Calculations on Sc3Ru2IrAl3 (#189) with PET-OMat-S (machine-learned potential) yield an elastic modulus C44 of 49.11 GPa, an isotropic Poisson ratio (VRH) of 0.367, a longitudinal sound velocity vl (polycrystalline) of 5.185 km s⁻¹, a speed of sound (shear waves, polycrystal) of 2.376 km s⁻¹ and a Debye temperature (elastic) of 308.9 K. Calculations on HgPbO3 (#148) with MACE-MPA-0 (machine-learned potential) yield an elastic modulus C44 of 5.24 GPa, an isotropic Poisson ratio (VRH) of 0.428, a longitudinal sound velocity vl (polycrystalline) of 3.333 km s⁻¹, a speed of sound (shear waves, polycrystal) of 1.184 km s⁻¹ and a Debye temperature (elastic) of 162.4 K. Calculations on KMnSbI6 (#149) with MACE-MPA-0 (machine-learned potential) yield an elastic modulus C44 of 3.62 GPa, an isotropic Poisson ratio (VRH) of 0.303, a longitudinal sound velocity vl (polycrystalline) of 2.034 km s⁻¹, a speed of sound (shear waves, polycrystal) of 1.081 km s⁻¹ and a Debye temperature (elastic) of 101.0 K. Calculations on Ca2SCl2 (#166) with vdW-DF-C09 yield an elastic modulus C44 of 12.20 GPa and an isotropic Poisson ratio (VRH) of 0.257. Calculations on Be4CdTe5 (#119) with PET-OMAD-S+D3(BJ) (machine-learned potential) yield an elastic modulus C44 of 38.29 GPa, an isotropic Poisson ratio (VRH) of 0.276, a longitudinal sound velocity vl (polycrystalline) of 4.218 km s⁻¹, a speed of sound (shear waves, polycrystal) of 2.346 km s⁻¹ and a Debye temperature (elastic) of 272.2 K. With SevenNet-l3i5 (machine-learned potential), we obtain for TaWCo4 (#164) an elastic modulus C44 of 69.19 GPa, an isotropic Poisson ratio (VRH) of 0.348, a longitudinal sound velocity vl (polycrystalline) of 5.264 km s⁻¹, a speed of sound (shear waves, polycrystal) of 2.544 km s⁻¹ and a Debye temperature (elastic) of 368.0 K. With DFT-r2SCAN, we obtain for Co4NiIn5 (#123) (remark: doubtful) an elastic modulus C44 of 82.89 GPa, an isotropic Poisson ratio (VRH) of 0.290, a longitudinal sound velocity vl (polycrystalline) of 4.716 km s⁻¹, a speed of sound (shear waves, polycrystal) of 2.566 km s⁻¹ and a Debye temperature (elastic) of 345.0 K. With MACE-MPA-0 (machine-learned potential), we obtain for Nb4Mn5Al (#123) an elastic modulus C44 of 70.42 GPa, an isotropic Poisson ratio (VRH) of 0.312, a longitudinal sound velocity vl (polycrystalline) of 6.253 km s⁻¹, a speed of sound (shear waves, polycrystal) of 3.269 km s⁻¹ and a Debye temperature (elastic) of 449.0 K. Calculations on Li4CuCl5 (R3m) with PET-OMat-S+D3(BJ) (machine-learned potential) yield an elastic modulus C44 of 7.56 GPa and an isotropic Poisson ratio (VRH) of 0.379. With PET-OMAD-S (machine-learned potential), we obtain for In4PSb3 (R3m) an elastic modulus C44 of 18.62 GPa, an isotropic Poisson ratio (VRH) of 0.302, an empirically estimated Vickers hardness of 3.111 GPa, a longitudinal sound velocity vl (polycrystalline) of 3.628 km s⁻¹, a speed of sound (shear waves, polycrystal) of 1.931 km s⁻¹ and a Debye temperature (elastic) of 202.0 K. Calculations on CaZrNbVO8 (#119) with DFT-PBEsol yield an elastic modulus C44 of 33.98 GPa, a highest Γ-point phonon frequency of the simulation cell of 921.6 cm⁻¹, an energy of mixing ΔE_mix (reference states: CaZrV2O8 and CaZrNb2O8, both in space group I-4m2) of -10.34 meV per atom, an isotropic Poisson ratio (VRH) of 0.354, a longitudinal sound velocity vl (polycrystalline) of 6.958 km s⁻¹ and a speed of sound (shear waves, polycrystal) of 3.310 km s⁻¹. With MACE-MPA-0 (machine-learned potential), we obtain for CsNaPH (#156) an elastic modulus C44 of 8.10 GPa and an isotropic Poisson ratio (VRH) of 0.235. Calculations on Ru4Cu3Al7 (P4/mmm) with PET-OMat-S (machine-learned potential) yield an elastic modulus C44 of 96.70 GPa and an isotropic Poisson ratio (VRH) of 0.261. With DFT-HSE06, we obtain for BaTa2O6 (P-31m) an elastic modulus C44 of 29.29 GPa, an isotropic Poisson ratio (VRH) of 0.319, a longitudinal sound velocity vl (polycrystalline) of 4.634 km s⁻¹, a speed of sound (shear waves, polycrystal) of 2.388 km s⁻¹ and a Debye temperature (elastic) of 318.2 K. Calculations on MgPdAu6 (#139) with EAM (force field) yield an elastic modulus C44 of 45.21 GPa, an isotropic Poisson ratio (VRH) of 0.409, a longitudinal sound velocity vl (polycrystalline) of 3.382 km s⁻¹, a speed of sound (shear waves, polycrystal) of 1.326 km s⁻¹ and a Debye temperature (elastic) of 173.9 K. With DFT-r2SCAN, we obtain for TlAlPo2 (I4/mcm) an elastic modulus C44 of 15.77 GPa, an isotropic Poisson ratio (VRH) of 0.269, a longitudinal sound velocity vl (polycrystalline) of 2.302 km s⁻¹, a speed of sound (shear waves, polycrystal) of 1.293 km s⁻¹ and a Debye temperature (elastic) of 132.3 K. With EAM (force field), we obtain for Co2PtNi2 (#139) an elastic modulus C44 of 95.99 GPa, an isotropic Poisson ratio (VRH) of 0.358, a longitudinal sound velocity vl (polycrystalline) of 4.606 km s⁻¹, a speed of sound (shear waves, polycrystal) of 2.165 km s⁻¹ and a Debye temperature (elastic) of 320.3 K. With DFT-PBEsol, we obtain for Na4In3RhSe8 (#166) an elastic modulus C44 of 21.20 GPa, a highest Γ-point phonon frequency of the simulation cell of 230.1 cm⁻¹, an energy of mixing ΔE_mix (reference states: NaRhSe2 and NaInSe2, both in space group R-3m) of 9.331 meV per atom, an isotropic Poisson ratio (VRH) of 0.259, a longitudinal sound velocity vl (polycrystalline) of 3.864 km s⁻¹ and a speed of sound (shear waves, polycrystal) of 2.204 km s⁻¹. Calculations on HfTa2Al2 (#127) with MACE-MPA-0 (machine-learned potential) yield an elastic modulus C44 of 118.5 GPa, an isotropic Poisson ratio (VRH) of 0.304, a longitudinal sound velocity vl (polycrystalline) of 5.065 km s⁻¹, a speed of sound (shear waves, polycrystal) of 2.689 km s⁻¹ and a Debye temperature (elastic) of 343.9 K. In the lab, ZrSiO4 (I41/amd) shows a C44 of 113.6 GPa (zircon), a Poisson's ratio of 0.25 (zircon, 298 K), a longitudinal speed of sound of 8.935 km/s (zircon, single crystal, 298 K, Hill average from single-crystal elastic constants, ultrasonic pulse), a transverse speed of sound of 4.828 km/s (zircon, single crystal, 298 K, Hill average from single-crystal elastic constants, ultrasonic pulse) and a Debye temperature of 718 K (single crystal, from elastic constants, mean sound speed from measured single-crystal elastic constants). With DFT-HSE06, we obtain for zircon (ZrSiO4) an elastic modulus C44 of 111.1 GPa, an isotropic Poisson ratio (VRH) of 0.296, a longitudinal sound velocity vl (polycrystalline) of 8.941 km s⁻¹, a speed of sound (shear waves, polycrystal) of 4.812 km s⁻¹ and a Debye temperature (elastic) of 721.6 K. Calculations on Hf4MoPd (#123) with MACE-MPA-0 (machine-learned potential) yield an elastic modulus C44 of 48.75 GPa, an isotropic Poisson ratio (VRH) of 0.358, a longitudinal sound velocity vl (polycrystalline) of 3.816 km s⁻¹, a speed of sound (shear waves, polycrystal) of 1.792 km s⁻¹ and a Debye temperature (elastic) of 222.5 K. With PET-MAD-S 1.6 (machine-learned potential), we obtain for MgY4In3 (I4/mmm) an elastic modulus C44 of 43.93 GPa, an isotropic Poisson ratio (VRH) of 0.318, a longitudinal sound velocity vl (polycrystalline) of 3.803 km s⁻¹, a speed of sound (shear waves, polycrystal) of 1.966 km s⁻¹ and a Debye temperature (elastic) of 219.5 K. With DFT-r2SCAN, we obtain for CsBiSSe (R3m) an elastic modulus C44 of 23.25 GPa, an isotropic Poisson ratio (VRH) of 0.266, a longitudinal sound velocity vl (polycrystalline) of 3.349 km s⁻¹, a speed of sound (shear waves, polycrystal) of 1.891 km s⁻¹ and a Debye temperature (elastic) of 196.3 K. With MACE-MPA-0 (machine-learned potential), we obtain for EuAuZn2Ge (#42) an elastic modulus C44 of 30.00 GPa, an isotropic Poisson ratio (VRH) of 0.341, a longitudinal sound velocity vl (polycrystalline) of 3.331 km s⁻¹, a speed of sound (shear waves, polycrystal) of 1.638 km s⁻¹ and a Debye temperature (elastic) of 199.7 K.